Compound, Symmetry, Case, Method, Remark, Result, observed
Pd3Zr, I4/mmm, "(100) slab, 5.9 Å film", EAM (force field), -, surface energy γ 1.68 J/m^2, -
kesterite CZTSe, -, "S substituting for Se (S_Se), 1 in 20", hybrid DFT (HSE06), -, theoretical max. energy gap near EF 0.897 eV; theoretical ε(lowest unoccupied) − ε(highest occupied) 0.897 eV, undoped Cu2ZnSnSe4 (I-4): band gap = 1.0 eV (direct)
Zn2HgMgTe4, R3m, "Al substituting for Zn (Al_Zn) (site 2 of 2), 1 in 8", PET-OMat-S (machine-learned potential), -, substitution energy E_sub 0.44 eV, -
Rh2CoSb, I4/mmm, "(100) surface, 5.9 Å film", hybrid DFT (HSE06), -, E_vac − EF 4.46 eV, -
ordered Ba0.5Ca0.5P, P-6m2, -, hybrid DFT (HSE06), -, cell volume per atom 29.0 A^3/atom, -
Al5Ni4Ru, P4/mmm, "(110) slab, 8.3 Å film", hybrid DFT (HSE06), -, E_vac − EF 4.84 eV, -
AgCa2, -, "(10-10) film, about 7 Å thick, with Mg for the outermost Ca", DFT (r2SCAN), -, E_vac − EF 3.12 eV, -
VMg3O4, P2/c, -, DFT (r2SCAN), -, unit-cell parameter a 5.200 Å; cell length b 5.987 Å; unit cell dimension c 5.143 Å, -
L12 SnPd3, Pm-3m, "Ni substituting for Pd (Ni_Pd), 4.17% Ni", DFT (r2SCAN), -, net spin magnetic moment per cell 0.074 μ_B; maximum spin magnetic moment on a single atom 0.092 μ_B, -
rutile-type silica, -, "Na substituting for Si (Na_Si), 1 in 16", DFT (r2SCAN), "doubtful: the moment doesn't fit the electron count, so bands are partly filled on this k-mesh", theoretical max. energy gap near EF 5.913 eV; theoretical ε(lowest unoccupied) − ε(highest occupied) 0.000 eV, "undoped SiO2 (P42/mnm): optical gap = 8.75 eV (single crystal, 290 K, optical absorption threshold)"
Ni2ZrSi3, C2/m, "Zn substituting for Si (Zn_Si) (5-fold site), 1 in 24", hybrid DFT (HSE06), -, DOS near EF (about ±0.4 eV) 0.309 states/eV per atom, -
AuSbS2, P-1, -, hybrid DFT (HSE06), -, theoretical direct band gap 2.153 eV; hole effective mass (harmonic mean over directions) 0.495 m0, -
Ca8Sr4Ba, C2/m, -, MACE-MPA-0 (machine-learned potential), -, incompressibility 14 GPa, -
Fe2Pd8Al, C2/m, "(100) surface, 6.6 Å film", DFT (PBEsol), -, E_vac − EF 4.51 eV, -
Sr2ZnGa4Al3, P-4m2, -, r²SCAN+SOC, -, DOS near EF (about ±0.4 eV) 0.234 states/eV per atom, -
scandium aluminate perovskite, -, "Ca substituting for Sc (Ca_Sc), 1 in 8", r²SCAN+rVV10, "doubtful: the moment doesn't fit the electron count, so bands are partly filled on this k-mesh", net spin magnetic moment per cell 0.564 μ_B; maximum spin magnetic moment on a single atom 0.083 μ_B, -